At the CHGNet 0.3.0 (machine-learned potential) level, zinc-blende SiGe (space group F-43m) (-0.5% biaxial strain in the (001) plane) shows a strain energy of 0.074 meV per atom and an average in-plane stress (σxx + σyy)/2 (tensile > 0) of -0.177 GPa. According to DFT-PBEsol, BN (space group F-43m) (at 12 GPa) has a calculated Eg (direct) of 9.000 eV. Measurements on BN (hexagonal (h-BN), P63/mmc) find a smallest direct gap of 6.4 eV (film, 300 K, photocurrent spectroscopy). At the DFT-PBEsol level, gray tin (tin) (remark: doubtful) shows a density of states N(E) averaged over approximately EF ± 0.2 eV of 0.070 states/eV per atom. At the revTPSS level, rock-salt NaCl (space group Fm-3m) shows a me* of 0.40 mₑ.